Simulation summary

PET-MAD-S 1.6 (machine-learned potential) predicts that Ag2In2Zr2TeSe5 [Pm] has a K_0 of 31 GPa. GGA-PBEsol gives BaF6Ge2 [No. 71] a harmonic average of the effective mass of holes over crystal directions of 1.808 mₑ. vdW-DF2 gives Co2YZn [No. 160] a net spin moment of 0.54 μB per atom. MACE-MPA-0 (machine-learned potential) gives Zn2SiO4 (zinc orthosilicate) [No. 121] (-0.5% [001] uniaxial strain) a volume of 12.9 A^3/atom. Experiment gives unstrained Zn2SiO4 (R-3) a volume of 12.42 Å³/atom (diffraction).